First-principles data

SrGdBi in I4/mmm | r²SCAN+rVV10 | K0 40 GPa
GaTi₂Zr₂C₃ in #194, compare: mixture | DFT (LDA) | volume in the local-density approximation 12.93 Å3/atom | energy of formation ΔEf (DFT-LDA) -0.850 eV atom⁻¹
N8Te6 in Fm-3m, no spin | r²SCAN+rVV10 | volume per atom 20.6 Å3/atom
MoY₆O₁₂ in #148 | r²SCAN+rVV10 | formation energy from the elements -3.61 eV atom⁻¹
brannerite-type Ti₂ThO₆(101̄) slab, slab: large | the study of adsorption in HSE06 (starting from r²SCAN's structures) | ΔE_ads(OH) at the HSE06 level 1.749 eV
CaSrGe in #62, face: (1 0 0), atoms: as cut | a search for surface states (r²SCAN) | computed total extent of surface states into the band gap 0.62 eV | computed energy by which filled surface states extend into the bandgap 0.30 eV | computed band gap narrowing due to unoccupied surface states 0.31 eV
AlInZnO₄(112̄0) slab in #160 | DFT (r2SCAN) | E_vac − E_VBM 6.21 eV
Sc3AuN in Imma | DFT (r2SCAN) | mass per unit volume 6.82 g/cc | energy relative to the most stable decomposition products -30 meV atom⁻¹ | energy of cohesion 5.38 eV atom⁻¹ | N(EF) 0.73 per eV per atom
Al₄Ag₄Sc₃(121) slab in #71 | DFT (r2SCAN) | E_surf 1.20 J/m^2
Ti₂CBi(0001) slab in #194 | DFT (r2SCAN) | WF 4.90 eV
Mg3NF3 in Pm-3m | DFT (r2SCAN) | formation energy from the elements -2.81 eV atom⁻¹
OsMnTa₂ in #225 | DFT (r2SCAN) | magnetization M 0.00 μB per atom
AlPd₈(301) slab in #139 | DFT (r2SCAN) | WF 5.06 eV
inverse perovskite Ba₃SiO(121) slab | DFT (r2SCAN) (remark: perhaps lowered by a distortion) | E_surf 0.49 J/m^2
CdBa₂O₃ in #71 | DFT (r2SCAN) | formation energy from the elements -2.23 eV atom⁻¹
Ba₂Ge₂Se₅(110) slab in #62 | r²SCAN+rVV10 | E_surf 0.49 J/m^2
Ca₄LiB₃N₆(211) slab in #229 | DFT (r2SCAN) (remark: may be polar) | E_surf 1.47 J/m^2
FeSi-type RuSi in P213, temperature: 300, doping: 20 | scattering in proportion to the density of states in r²SCAN with spin-orbit coupling | S (n-type, 10²⁰ cm⁻³, 300 K, τ ∝ 1/DOS) -357 μV K⁻¹ | p-type Seebeck coefficient S (10²⁰ cm⁻³, 300 K, DOS-proportional scattering) 209 μV K⁻¹
Y2Ru5Ga9 in I4/mmm, (001) surface | the study of adsorption in the RPA (on RPBE's orbitals and structures) | RPA site-preference energy of CO (top minus best other site) 0.18 eV
IrRe₅Ti₆ in #71 | DFT (r2SCAN) | shear elastic modulus 102 GPa | elastic modulus 268 GPa
GaCu₃ in #194 | DFT (r2SCAN) | mass per unit volume 8.92 g/cc | energy relative to the most stable decomposition products -4 meV atom⁻¹ | energy of cohesion 3.73 eV atom⁻¹ | N(EF) 0.30 per eV per atom
Al₂CuZr(111) slab in #123 | DFT (r2SCAN) | E_surf 1.86 J/m^2
Hf₄BeSr₂₃O₃₂(110) slab in #8 | DFT-PBEsol | E_surf 0.63 J/m^2
PtPbBr₆ in #15, Rh_Pt | r²SCAN+rVV10, against HSE06's band edges | donor level below the CBM 2.06 eV | acceptor charge transition level referenced to the VBM 0.95 eV | depth ΔE of the deepest defect level from the closer of Ec and Ev 0.95 eV
Y2GaSe in P63/mmc | r²SCAN+rVV10 (remark: with most of the surface rearranged) | ECS flatness 1 | area-weighted mean surface energy from the Wulff construction 0.838 J/m^2 | nanoparticle formation energy (size 5 nm) -1.123 eV atom⁻¹
BiCo₅Y₁₂ in #71 | DFT (r2SCAN) | K0 56 GPa
CuNb₅(110) slab in #123 | DFT-PBEsol | E_surf 2.38 J/m^2
CuTiSi in #62 | DFT (r2SCAN) | magnetization M 0.00 μB per atom
InPS4 in I-4, (100) surface | r²SCAN+rVV10 | E_vac − E_VBM 6.61 eV
Mg₆Ba₂Si₃ in #12 | DFT (r2SCAN) | mass per unit volume 2.71 g/cc | energy relative to the most stable decomposition products 179 meV atom⁻¹ | energy of cohesion 2.72 eV atom⁻¹ | N(EF) 0.28 per eV per atom
Al₂Mg₃Se₆ in #146 | r²SCAN+rVV10 | formation energy from the elements -1.22 eV atom⁻¹
half-Heusler TbNiSb in F-43m | DFT (r2SCAN) | volume per atom 21.2 Å3/atom; vs measured: volume 21.11 Å³/atom (diffraction)